Compound; Space group; Case; Theory; Remark; Calculated E_gap [eV]; observed
MgTiSe3; P4mm; -; PBE0; -; 2.41; -
zinc-blende CdS; -; +1.5% axial strain in the [111] direction; RPBE; -; 1.07; unstrained CdS (sphalerite, F-43m): band gap 2.42 eV (298 K)
LaVO3; Pm-3m; -; HSE06; -; 0.00; LaVO3 (Pnma): band gap 1.1 eV (optical spectroscopy)
InS; C2/m; under biaxial strain of +3% in the (010) plane, other dimensions fixed; LDA (VWN); -; 0.51; unstrained InS (orthorhombic, Pnnm): band gap 2.11 eV (single crystal, 10 K, optical absorption)
MgCdTe2; P4/mmm; -0.5% uniaxial strain along [001]; r²SCAN; -; 0.00; -
Ca2SbH; P-6m2; external pressure of 6 GPa; GW (G₀W₀@PBE); -; 2.58; -
MoSe2; -; sheet, +2% uniaxial strain in its plane, at right angles to a shortest lattice vector; optB86b-vdW; -; 1.45; -
V2SiN2S2; P-6m2; -2.4% biaxial strain in the (0001) plane, other dimensions held; PBE; -; 0.00; -
ZrWC; P3m1; -; revPBE; -; 0.00; -
ordered K0.5Na0.5ZnF3; Fm-3m; +1.5% axial strain in the [001] direction; PW91; -; 3.81; -
La5YO9; R3; -; WC; -; 3.86; -
CdMnTe2; P3m1; external pressure of 1.5 GPa; PBEsol; doubtful: the gap is so narrow that the bands may be crossed or inverted; 0.07; CdMnTe2 (alloy, F-43m) at ambient pressure: band gap 2.2 eV (293 K, optical absorption edge)
Na2In2GeS6; Cc; +0.75% axial strain in the [100] direction; HSE06@PBE; -; 3.23; unstrained Na2In2GeS6 (Cc): band gap 3.17 eV (powder, 298 K, UV-vis diffuse reflectance)
WTiSSe3; P3m1; -4.5% biaxial strain in the (0001) plane, other dimensions held; r2SCAN+rVV10; -; 0.00; -
Ba2TiSnO6; Pmm2; +1.5% uniaxial strain along [001]; GW (G₀W₀@PBEsol); -; 3.14; -
ordered Hf0.5Zr0.5GeO4; P2; under biaxial strain of +1% in the (100) plane; GW (G₀W₀@PBE); -; 5.53; -
ordered Hf0.25Ti0.75O2; Pmmm; +0.8% axial strain in the [010] direction; GFN1-xTB (tight binding); -; 1.33; -
CuGaO2; R3m; under biaxial strain of +2.4% in the (10-10) plane, other dimensions fixed; LDA; -; 0.00; unstrained CuGaO2 (delafossite): optical gap 3.6 eV (direct absorption edge)
LiAsSe2; Cc; -; r2SCAN+D3(BJ); -; 0.88; optical gap 1.06 eV (at an unstated temperature)
AgBiS2; R-3m; +3.6% strain along [11-20], no Poisson relaxation; PBEsol; -; 0.18; unstrained AgBiS2 (phase not stated): band gap 0.9 eV (reflectivity)
rock-salt VO; -; -; LDA; -; 0.00; -
ordered Ta0.4Nb0.6N; P-6m2; under biaxial strain of -1.2% in the (0001) plane; PBEsol; -; 0.00; -
BaS2; C2/c; +6.75% shear, axes [100] and [010]; HSE06; -; 2.42; BaS2 (C2/c): band gap 2.7 eV (film, 295 K, optical transmission)
PbSnI6; R3; -0.8% axial strain in the [11-20] direction; PBE0@PBE; -; 2.02; -
HfSiO4; I-4m2; +1.5% biaxial strain in the (001) plane, other dimensions held; GLLB-SC; -; 7.00; unstrained HfSiO4 (amorphous): band gap 6.0 eV
Ba2ZrTaO6; P4/mmm; -; RPBE; -; 0.00; -
rock-salt ScN; -; under biaxial strain of +0.8% in the (001) plane; PBEsol; -; 0.00; unstrained ScN (Fm-3m): band gap 0.9 eV
Sr2HfSnSe6; C2/m; external pressure of 1.5 GPa; PBEsol; -; 0.00; -
ScGa2AlO6; R3; -; HSE06; -; 5.53; -
Ba2BiTaO6; R-3; -; r²SCAN; -; 2.91; Ba2BiTaO6 (R-3): band gap 3.2 eV (film, 40 nm, optical absorption)
InGe2BiSe5; P3m1; -; HSE06; -; 0.00; -
ZrS2; P-3m1; under biaxial strain of -1.5% in the (0001) plane, other dimensions fixed; B3LYP; -; 1.65; unstrained ZrS2 (C6, P-3m1): band gap 1.68 eV (indirect)